Calculations on Mg3ZnO4 (P4/mmm) (-3% uniaxial strain along [100]) with rigid-ion Morse (force field) yield a strain energy of 7.442 meV per atom and an axial stress under uniaxial loading (tensile positive) of -8.625 GPa.
Calculations on In2GaAs2Bi (Cm, No. 8) with PET-OMAD-S (machine-learned potential) yield a bulk modulus B_0 of 48 GPa.
Calculations on Cs2SeF2Cl4 (I4/mmm, No. 139) (+2.25% [110] uniaxial strain) with PBEsol yield an atomic volume of 29 Å³ per atom.
Calculations on AlWCN (P3m1, No. 156) with AM05 yield an atomic volume of 12 Å³ per atom.
With rev-vdW-DF2, we obtain for 1T-platinum disulfide (+1.12% [1-100]/[0001] shear strain) (remark: without LO-TO splitting) a highest Γ-point phonon frequency of 333 cm^-1. As measured, PtS2 (P-3m1) has a highest zone-centre phonon of 343 cm⁻¹ (film, Raman).
Calculations on Hf2CuB2 (Cmmm) with PBEsol yield a polycrystalline longitudinal sound velocity of 5.395 km s⁻¹, a transverse elastic wave velocity in the polycrystal of 3.150 km s⁻¹ and a Debye characteristic temperature from elastic data of 449.0 K.
Calculations on TiSnPtSe6 (P312, No. 149) with PBEsol+DMFT yield a maximum dynamically screened moment of a d shell in the paramagnetic state of 0.068 μB and an instantaneous d-shell moment (maximum over sites) of 1.419 μB.
With r²SCAN, we obtain for Y3CuZn2Al3 (P-62m, No. 189) a density of 5.075 g/cm3, a mean NN distance of 2.749 Å, an a-axis length of 6.976 Å, a cell length c of 4.208 Å and a ⟨d⟩ from the Zn site to its 9 NNs of 2.898 Å.
Calculations on ZnGaAlSeS2Te (P1, No. 1) with r²SCAN yield an ε_s of 9.
With PBEsol, we obtain for HgGaSe (P-6m2, No. 187) (remark: without LO-TO splitting) a highest Γ-point phonon frequency of 273 cm^-1.
With DD-RSH-CAM, we obtain for Tl2HgSiSe4 (I-42m, No. 121) (+1.2% [110]/[001] shear strain) a theoretical E_g (direct) of 1.673 eV.
Calculations on Co8N (Fm-3m, No. 225) (+1.5% [001]/[110] shear strain) with r²SCAN yield a DOS within ~0.2 eV of E_F of 0.765 states/eV per atom, a degree of spin polarisation around E_F of -68.10 %, a maximum atom-resolved spin moment of 2.090 μB, a strain energy of 0.883 meV per atom and a shear stress of 1.847 GPa.
Calculations on In2WO6 (P-31m, No. 162) with r²SCAN yield a highest Γ-point phonon frequency of the simulation cell of 834.6 cm^-1.
With PET-OMAD-S (machine-learned potential), we obtain for chalcopyrite zinc germanium arsenide (under biaxial strain of +1.2% in the (001) plane) a lowest Γ-point phonon frequency excluding acoustic modes (imaginary reported as negative) of 68.61 cm^-1.
With HSE06, we obtain for RbCl2 (C2/m) a lowest Γ-point phonon frequency excluding acoustic modes (imaginary reported as negative) of 31.04 cm^-1.
With PBEsol, we obtain for hcp titanium a DOS within ~0.4 eV of E_F of 1.297 states/eV per atom.